Simulation summary

According to HSE06, Na15CuMo8O32 (R-3m) has a computed energy gap of 3.2 eV.
According to HSE06, Li<sub>47</sub>TcO<sub>23</sub>N (Pm, #6) has a computed energy gap of 2.7 eV.
According to HSE06, AgTaMo2S6 (Cmc21) has a computed energy gap of 1.3 eV.
According to r²SCAN, inverse trirutile Cr<sub>2</sub>WO<sub>6</sub> (P4<sub>2</sub>/mnm, #136) has a computed energy gap of 1.2 eV.
In experiments on PbO2 (β, P42/mnm), the optical gap is 1.7 eV. According to r²SCAN, PbO<sub>2</sub> (P-1, #2) has a computed energy gap of 0.1 eV.
At the r²SCAN level, La<sub>2</sub>NiSi (Amm2, #38) shows a computed energy gap of 0.0 eV.
According to HSE06, Sc4Hf3O12 (R3) has a computed energy gap of 6.0 eV.
According to HSE06, hermannroseite (CaCu(PO<sub>4</sub>)(OH)) has a computed energy gap of 3.8 eV.
At the HSE06 level, Ba2CdO3 (Immm) shows a computed energy gap of 1.8 eV.
According to HSE06, K3Zn4InF12 (Im-3m) has a computed energy gap of 5.0 eV.
At the r2SCANh level, AgScIn<sub>7</sub>Al<sub>7</sub>O<sub>24</sub> (P3m1, #156) shows a computed energy gap of 1.7 eV.
At the r²SCAN level, CaSn2As2 (R-3m) shows a computed energy gap of 0.0 eV.
At the HSE06 level, Sn<sub>3</sub>SiO<sub>4</sub>(PO<sub>4</sub>)<sub>2</sub> (P2<sub>1</sub>2<sub>1</sub>2<sub>1</sub>, #19) shows a computed energy gap of 5.2 eV.
At the r²SCAN level, Tm6Ni16Si7 (Fm-3m) (remark: 4f levels left out) shows a computed energy gap of 0.0 eV.
According to HSE06, Sm<sub>3</sub>InS<sub>6</sub> (Pnnm, #58) (remark: 4f levels left out) has a computed energy gap of 1.6 eV.
At the evGW0 level, GeSi3O7 (P32) shows a computed energy gap of 3.8 eV.
At the HSE06 level, Ru4TeSe7 (P21) shows a computed energy gap of 1.1 eV.
According to HSE06+D3, ScClF2 (Cmcm) has a computed energy gap of 5.6 eV.
At the HSE06 level, Sc2HfPt3SnSb2 (Cmc21) shows a computed energy gap of 0.0 eV.
According to HSE06, Tm<sub>2</sub>BeO<sub>4</sub> (Pnma, #62) (remark: 4f levels left out) has a computed energy gap of 5.8 eV.
According to HSE06, BaY<sub>2</sub>Te<sub>4</sub> (Pnma, #62) has a computed energy gap of 1.4 eV.
At the r²SCAN level, YSc<sub>2</sub>Ge<sub>6</sub>SbTe<sub>12</sub> (C2/m, #12) shows a computed energy gap of 0.9 eV.
As measured, Rh (Fm-3m) has a band gap of 0 eV (a metal, no gap). According to r²SCAN, Rh (Cmcm, #63) has a computed energy gap of 0.0 eV.
According to HSE06, Li<sub>2</sub>HgBr<sub>4</sub> (Fd-3m, #227) has a computed energy gap of 2.9 eV.